Simulation summary

PBE+U run on K₄CoZn₃F₁₂ (Cmmm, #65) finished: net magnetic moment = 0.15 μB/atom
MACE-MPA-0 (machine-learned potential) run on HgTe (F-43m) finished: shear modulus (Hill average) = 14.54 GPa, Young's modulus (Hill average) = 38.69 GPa, elastic constant C11 = 49.33 GPa, elastic constant C12 = 32.47 GPa, elastic constant C44 = 20.94 GPa, Poisson's ratio (Hill average) = 0.331; vs experiment: shear modulus 14.7 GPa, Young's modulus 39.4 GPa (290 K, Hill average from single-crystal stiffnesses), C11 53.61 GPa (sphalerite, 300 K), C12 38.1 GPa (zincblende, 290 K), C44 21.1 GPa (single crystal), Poisson's ratio 0.344 (isotropic average of measured elastic constants)
DFT (PBEsol) run on Ta₄CN (P312, #149), ε_biax = +0.8% in the (112̄0) plane finished: density of states within about 0.4 eV of the Fermi level = 0.325 states/eV per atom, energy relative to the unstrained cell = 2.465 meV/atom, mean in-plane stress, positive in tension = 3.857 GPa
DFT (PBE) run on Fe₇Ni (C2/m, #12), under uniaxial strain of -0.8% in the [100] direction finished: lattice constant a = 4.908 Å, lattice constant b = 16.24 Å, lattice constant c = 2.470 Å, density = 8.037 g/cm³, mean distance to the nearest neighbour = 2.448 Å, shortest distance from Ni to its first shell of neighbours = 2.454 Å
AM05 run on HgMnS2 (Cm) finished: largest spin moment on one atom = 4.181 μB
PET-OMAD-S+D3(BJ) (machine-learned potential) run on In₈Te₃Se₃S₂ (P3m1, #156), [11̄00]–[0001] shear strain: +4.5% finished: energy relative to the unstrained cell = 1.685 meV/atom, shear stress = 0.369 GPa
DFT (r2SCAN) run on VWSi4 (Cmmm), +0.5% uniaxial strain along [100] finished: lattice constant a = 4.511 Å, lattice constant b = 7.773 Å, lattice constant c = 4.482 Å, density = 7.335 g/cm³, mean distance to the nearest neighbour = 2.566 Å, shortest distance from V to its first shell of neighbours = 2.575 Å
DFT (LDA) run on CdAl (Fd3̄m, #227) finished: mean Fermi velocity = 12.91 10⁵ m/s
DFT (PBEsol) run on vacancy-ordered double perovskite Rb₂TiCl₆ (remark: without LO-TO splitting) finished: highest zone-center phonon frequency = 329 cm-1
HSE06@PBE run on In₃GaP₂As₂ (Cm, #8), under uniaxial strain of +1% in the [010] direction finished: calculated smallest direct gap = 0.825 eV
DFT (PBE) run on Fe₆CuSn₄ (R3̄m, #166) finished: density of states within about 0.4 eV of the Fermi level = 0.623 states/eV per atom, spin polarisation near the Fermi level = -25.19 %, largest spin moment on one atom = 2.109 μB
PBE+D3(BJ) run on MoReSe₄ (P6̄m2, #187), 4.5 GPa finished: density of states within about 0.2 eV of the Fermi level = 0.479 states/eV per atom
DFT (LDA) run on MgPbSSe (R3m), -2.4% biaxial strain in the (11-20) plane, other dimensions held finished: calculated band gap = 0.56 eV
DFT (PBE) run on BaTiSe2H2 (Pmm2) finished: hole mass (harmonic mean over directions) = 0.367 m_e
DFT (PBE) run on MgCdZnO₃ (Imm2, #44) finished: longest distance from O to its first shell of neighbours = 2.221 Å
DFT (PBEsol) run on NiRu (R3̄m, #166), keeping the NiFe lattice finished: mean distance to the nearest neighbour = 2.474 Å, mean distance from the Ru site to its 12 nearest neighbours = 2.480 Å